According to PET-MAD-S 1.6 (machine-learned potential), C54 TiSi2 has an atomic volume of 14 Å³ per atom. In experiments on it, the volume is 14.14 Å³/atom (diffraction).

At the MACE-MPA-0 (machine-learned potential) level, Ni3Sn4 [C2/m] shows an atomic volume of 18 Å³ per atom. Experiment gives Ni3Sn4 (C2/m) a volume of 17.86 Å³/atom (diffraction).

At the GGA-PBE level, ordered Mg0.25Zn0.75O [Amm2] shows an atomic volume of 13 Å³ per atom.

According to GGA-PBE, NaCl-type CrTe has an atomic volume of 24 Å³ per atom. Experiment gives CrTe (P63/mmc) a volume of 21.31 Å³/atom (diffraction).

At the EAM (force field) level, Ag [R-3m] shows an atomic volume of 17 Å³ per atom. In the lab, Ag (Fm-3m) shows a volume of 16.87 Å³/atom (diffraction).

According to PET-OMat-S (machine-learned potential), Li6ZnGa2 [C2/m] has an atomic volume of 18 Å³ per atom.

According to GGA-PBEsol, ordered LiGaSe0.5S1.5 [Cm] has an atomic volume of 21 Å³ per atom.

At the DFT-LDA level, WC-type WN shows an atomic volume of 10 Å³ per atom. When it is measured, the volume is 10.23 Å³/atom (diffraction).

At the GGA-PBE level, Ca2SnHfO6 [P4mm] shows an atomic volume of 14 Å³ per atom.

At the GGA-PBEsol level, RhPt [R-3m] shows an atomic volume of 14 Å³ per atom.

According to GGA-PBEsol, hexagonal MoP has an atomic volume of 14 Å³ per atom. When MoP (P-6m2) is measured, the volume is 14.35 Å³/atom (diffraction).

At the GGA-PBEsol level, NbO [Pm-3m] shows an atomic volume of 12 Å³ per atom. As measured, NbO (Pm-3m) has a volume of 12.44 Å³/atom (diffraction).

According to EAM (force field), Fe2PtPd [Pmmm] has an atomic volume of 13 Å³ per atom.

At the GGA-PBEsol level, In3As2Sb [I-4m2] shows an atomic volume of 30 Å³ per atom.

According to PET-OMAD-S+D3(BJ) (machine-learned potential), Mg3I5Cl [P31m] has an atomic volume of 30 Å³ per atom.

According to r2SCAN meta-GGA, CsCl [Pm-3m] has an atomic volume of 35 Å³ per atom. In experiments on it, the volume is 34.84 Å³/atom (diffraction).